DFT results

CaSr3 (No. 221), (111) slab, d_slab = 3.4 Å by PBE => mean nearest-neighbour (NN) spacing 4.176 Å, separation of the film's two opposite outermost atomic planes 0.000 Å, minimum nearest-neighbour distance 4.176 Å
berndtite (SnS2) (No. 164), 2D sheet, layer count 2 by rVV10 => ionisation energy 6.88 eV [expt.: SnS2 (P-3m1): ionisation energy 6.54 eV]
WMoSi4 (No. 65), (010) slab, d_slab = 11.8 Å by PBEsol (remark: doubtful: it includes the strain energy of another functional's geometry) => surface formation energy 2.72 J/m²
NiMn (No. 166), (10-10) slab, d_slab = 3.5 Å by MEAM (force field) => surface formation energy 1.64 J/m²
chalcopyrite CaGeN2, (110) slab, d_slab = 7.7 Å by HSE06@PBE => ionisation energy 5.39 eV
Ca2PbO4 (No. 55), (010) slab, d_slab = 4.9 Å by PBE => calculated bandgap energy 1.84 eV [expt.: Ca2PbO4 (Pbam): optical gap 2.94 eV (from a Tauc plot, at an unstated temperature, by diffuse reflectance, on a powder)]
Na2Au3 (No. 71), (100) slab, d_slab = 7.1 Å by PBE+D3(BJ) (remark: doubtful: it includes the strain energy of another functional's geometry) => surface formation energy 0.92 J/m²
Hf3TaSe8 (No. 12), 2D sheet, layer count 2 by PBE+D3(BJ) => work function Φ 5.00 eV
Sc2AlN3 (P2/m) by PBE => unit cell dimension a 5.400 Å, b-axis length 3.106 Å, unit-cell edge length c 7.606 Å
BeSiP2 (No. 160) by PBEsol (remark: doubtful: the gap is so narrow that the bands may be crossed or inverted) => calculated bandgap energy 0.12 eV
β-InGaO3, (100) slab, d_slab = 12.7 Å by PBE => ionisation energy 6.67 eV
Cd6S5Se (P3m1) by r²SCAN => unit cell dimension a 4.191 Å, unit-cell edge length c 20.47 Å
orthorhombic YCrO3, (001) slab, d_slab = 7.8 Å by PBEsol (remark: not the ground state) => E_vac − E_CBM 3.55 eV
TiTaNbC3 (No. 107) by MACE-MPA-0 (machine-learned potential) => bulk modulus B 323 GPa
In3GaTe2Se2 (No. 156), lead-on-indium substitution (PbIn) (next to 1 In and 3 Te), 1 out of 12 by r2SCAN+D3(BJ) (remark: doubtful: the moment doesn't fit the electron count, so bands are partly filled on this k-mesh) => total magnetization of the cell 0.744 μ_B, largest on-site spin moment 0.091 μ_B
CrPtTe2 (No. 164), (11-20) slab, d_slab = 4.2 Å by LDA (remark: doubtful: it includes the strain energy of another functional's geometry) => surface formation energy 0.40 J/m²
α-PbO2-type GeO2, (100) slab, d_slab = 8.8 Å by HSE06@PBE => ionisation energy 9.74 eV
CdInAlO4 (No. 74) by r²SCAN => heat of formation -2.19 eV atom⁻¹
Bi3SbSe3Te3, neutral selenium monovacancy (VSe) (next to 3 Bi) in a sheet, 20-atom host supercell by PBE => ionisation energy 4.94 eV
body-centered cubic Mo, (110) slab, d_slab = 15.7 Å by optB86b-vdW (remark: doubtful: it includes the strain energy of another functional's geometry) => surface formation energy 3.21 J/m² [expt.: Mo (bcc, Im-3m): mean surface energy 2.2 J/m²]
Ge5Si (R3), neutral Si vacancy (site 2 of 2), 24-atom cell, Si-rich by SCAN (remark: doubtful: it includes the strain energy of another functional's geometry) => E_f 2.88 eV
Al3PAs2 (No. 119), (100) slab, d_slab = 3.9 Å by HSE06@PBE => calculated minimum vertical band gap 2.948 eV
BiInH6 (No. 123), neutral lithium interstitial (Li_{i}), supercell size: 32 atoms, reference: pure elements by SevenNet-0 (machine-learned potential) => E_f -1.69 eV
La2Au6SnSiAl2 (No. 12) by LDA (remark: doubtful: it includes the strain energy of another functional's geometry) => E_mix (ref. LaAu3SiAl and LaAu3SnAl, both P2/m) 13.59 meV atom⁻¹